r²SCAN+rVV10 gives monoclinic Sn8SSe4Te3 in Pm a volume of 29.0 Å3/atom.

WC predicts that trigonal Hf3W3Al2C4 in P3m1 has a density of states within about 0.4 eV of the Fermi energy of 0.374 states/eV per atom.

optB88-vdW predicts that tetragonal mercurous bromide (HgBr) in I4/mmm (uniaxially strained by +1.6% along [100], zero transverse strain) has a calculated E_g^dir of 2.521 eV.

DFT-LDA gives FePt in R-3m a magnetic moment of 1.52 μ_B/atom. When FePt (L1_0, P4/mmm) is measured, the saturation moment per atom is 1.7 μB (approximate value, magnetometry).

DFT-LDA gives orthorhombic MnVO4 in Cmcm (-3% uniaxial deformation along [100]) a magnetic moment of 0.34 μ_B/atom.

EAM (force field) predicts that Au2Pb in Fd-3m (-0.8% biaxial strain in the (001) plane) has a volume of 21.0 Å3/atom. Experiment gives unstrained Au2Pb (Fd-3m) a volume of 20.75 Å³/atom (diffraction).

DFT (PBEsol) gives tetragonal Sr2HfTiO6 in P4/mmm (+4.5% equibiaxial strain in (110), other strain components zero) an energy relative to the unstrained structure of 60.81 meV per atom and a direction-averaged in-plane stress σ_ip (positive for tension) of 15.33 GPa.

BLYP gives monoclinic ZrTaSi2 in P21/m (remark: doubtful: it includes the strain energy of another functional's geometry) an enthalpy of formation of -0.37 eV atom⁻¹.

CHGNet 0.3.0 (machine-learned potential) predicts that BaZnOS in Cmcm (+1.2% biaxial strain in the (100) plane) has a volume of 20.5 Å3/atom. In experiments on unstrained BaZnOS (Cmcm), the volume is 19.47 Å³/atom (240 K, diffraction).

DFT (PBEsol) predicts that cubic strontium titanate in Pm-3m has a unit-cell edge length a of 3.893 angstrom, a density of 5.165 g/cm³ and a ⟨d_NN⟩ of 2.108 angstrom. Measurements on SrTiO3 (Pm-3m) find a = 3.905 Å (diffraction) and a density of 5.13 g/cm³ (specific gravity).

optB88-vdW predicts that orthorhombic ZrNb3Si2Ge2 in Pmm2 (remark: doubtful: it includes the strain energy of another functional's geometry) has an enthalpy of formation of -0.23 eV atom⁻¹.

DFT (PBEsol) predicts that rhombohedral MgNiO2 in R-3m (remark: doubtful) has a directionally averaged hole effective mass (harmonic mean) of 4.015 m_e.

DFT (PBE) gives cubic Ag2AuSn in Fm-3m a volume of 19.7 Å3/atom.

PET-MAD-S 1.6 (machine-learned potential) predicts that tetragonal Sc2Ru3Cu3C2 in P4mm (remark: without LO-TO splitting) has a maximum zone-center phonon frequency (no LO-TO splitting) of 705 cm-1.

DFT (PBE) predicts that orthorhombic TiWO5 in Pmn21 (+1% uniaxial deformation along [010]) has an energy relative to the unstrained structure of 0.506 meV per atom and a uniaxial stress (tension positive) of 1.120 GPa.

LAK gives rock-salt MnTe in Fm-3m (remark: not the ground state) a magnetic moment of 2.50 μ_B/atom.